Calculated properties

Formula & Space group & Case & observed & Theory & Result \\
\hline
trigonal In$_{2}$GaPAs$_{2}$ & P3m1, #156 & - & - & GGA-PBE & V/N 26.6 Å^3/atom \\
tetragonal Li$_{3}$PS$_{4}$ (100) & I-42m, #121 & 11.2 Å thick & - & HSE06@PBE & calculated smallest direct gap 3.314 eV \\
ZrTiO4 & C2/m & (100) surface, 10.4 Å film & - & GGA-PBE & conduction band minimum below the vacuum level 3.67 eV \\
tetragonal Sr$_{2}$HfTiO$_{6}$ & I4/m, #87 & - & - & LDA & formation enthalpy -3.67 eV per atom \\
YAlO3 & R-3c & (11-20) surface, 8.0 Å film & - & GGA-PBE & conduction band minimum below the vacuum level 2.50 eV \\
diamond-cubic Ge & - & - & bulk modulus 74 GPa (ultrasonic transit times to 6 GPa) & GGA-PBE & K$_{0}$ 59 GPa \\
trigonal Ga$_{2}$AlAs$_{2}$Sb & P3m1, #156 & - & - & PET-OMat-S (machine-learned potential) & lowest zone-centre optic mode frequency (negative when imaginary) 46.35 cm⁻¹ \\
Be12Pt & I4/mmm & neutral C interstitial, 52-atom cell & - & GGA-PBE & density of states within about 0.4 eV of the Fermi energy 0.168 states/eV per atom \\
ZnHgTe2 & R3m & (11-20) surface, 11.3 Å film & - & PBE+D3(BJ) & conduction band minimum below the vacuum level 4.21 eV \\
monoclinic PtNiSi$_{2}$ & Pm, #6 & neutral Va$_{\mathrm{Si}}$ center (next to 2 Ni, 4 Pt and 4 Si), 24-site supercell & - & r²SCAN+rVV10 & density of states within about 0.4 eV of the Fermi energy 0.206 states/eV per atom \\
monoclinic BaSr$_{2}$Ca$_{15}$ & C2/m, #12 & - & - & MACE-MPA-0 (machine-learned potential) & V/N 44.8 Å^3/atom \\
tetragonal Ga$_{2}$Ta$_{3}$ (100) & P4/mbm, #127 & 3.4 Å thick & - & RPBE & calculated bandgap 0.00 eV \\